## aluminum orthovanadate (AlVO4) [I-4m2]
PET-OMAD-S (machine-learned potential) results
remark: without LO-TO splitting
top optical phonon: 731 cm-1

## Tb2FeAlO6 [P2_1/c]
PBE+U results
volume: 11.1 Å³/atom

## tantalum monophosphide (TaP) [P-6m2]
PET-OMat-S (machine-learned potential) results
energy of formation: -0.92 eV/atom

## WMoTe4 [P-6m2], +1.5% biaxial strain in the (0001) plane
r2SCAN results
calculated band gap: 0.73 eV

## TaNbO5 [Pm]
LDA results
energy of formation: -3.11 eV/atom

## RuCoNi2 [Cc], -2.4% uniaxial strain along [100]
r2SCAN results
net moment: 1.00 μB/atom

## perovskite RbMnF3 [Pm-3m]
PBEsol results
density: 4.410 g/cm³
mean distance to the nearest neighbour: 2.276 Å
lattice constant a: 4.204 Å
mean distance from the Rb site to its 12 nearest neighbours: 2.973 Å
experimental value: density 4.3 g/cm³ (298 K, X-ray density), a = 4.25 Å (cubic, X-ray diffraction)

## fluorite-type CoSi2 [Fm-3m]
PBE results
volume: 12.8 Å³/atom
experimental value: volume 12.87 Å³/atom (diffraction)